Calculated properties

Pb5GeSe6 (C2/m, no. 12) by r2SCAN+rVV10 → occupation n_6s per Pb atom 1.9, Pb 6s-band center vs. VBM (occupied states) -7.69 eV, occupation n_6p per Pb atom 1.6, occupation n_4s per Ge atom 1.9, Ge 4s-band center vs. VBM (occupied states) -7.10 eV, occupation n_4p per Ge atom 1.8
K2Na2Eu4Nb2O13 (C2/c) by r2SCAN → volume magnetization μ0M 0.82 T
Tl2U2S5 (Cmce, no. 64) by r2SCAN+rVV10 shifted to the HSE06 gap → refractive index na at 589 nm 3.01, real part of the refractive index for E ∥ b at 589 nm 3.38, index of refraction along c at a wavelength of 589 nm 3.39
strontium aluminum fluoride (C2/c, no. 15) by r2SCAN → cell volume per atom 14.6 Å^3/atom; vs lab value: SrAlF5 (P21/c): volume 12.76 Å³/atom (295 K, diffraction)
TlNpO2(CO3) (P63/mmc, no. 194) by r2SCAN → formation energy -2.25 eV/atom
Fe6CoSi (P4/mmm) by r2SCAN → electric field gradient Vzz at Co -0.46 ×10²¹ V/m², (Vxx − Vyy)/Vzz at the Co site 0.00, absolute value of eQV_zz/h at the cobalt nucleus 4.64 MHz, highest ν_NQR(Co) 0.994 MHz, electric field gradient Vzz at Si 0.13 ×10²¹ V/m², (Vxx − Vyy)/Vzz at the Si site 0.00
CeY2Pb7 (Cmmm, no. 65) by r2SCAN → cell volume per atom 28.8 Å^3/atom
NaCa2Al4(CO3)4(OH)8Cl (P4/nmm, no. 129) by r2SCAN+rVV10 → electric field gradient Vzz at Na 1.26 ×10²¹ V/m², (Vxx − Vyy)/Vzz at the Na site 0.00, absolute value of eQV_zz/h at the sodium nucleus 3.18 MHz, highest ν_NQR(Na) 1.59 MHz, electric field gradient Vzz at Ca 5.25 ×10²¹ V/m², (Vxx − Vyy)/Vzz at the Ca site 0.98
K6OBr2Cl2 (C2/m, no. 12) by HSE06 → calculated minimum direct energy gap 2.81 eV, calculated SOC-corrected band gap 2.81 eV
cubic potassium hexachlororhenate(IV) by r2SCAN+rVV10 → formation energy -1.63 eV/atom; vs lab value: formation enthalpy -1333 kJ/mol
Ba2TiRuO6 (Fm-3m) by r2SCAN → formation energy -2.73 eV/atom
K3Au3Cl8 (C2/c, no. 15) by r2SCAN+rVV10 → energy above the convex hull 9 meV per atom, atomisation energy per atom 3.02 eV/atom, ρ_calc 4.47 g/cm³, E_form (SOC) -1.256 eV/atom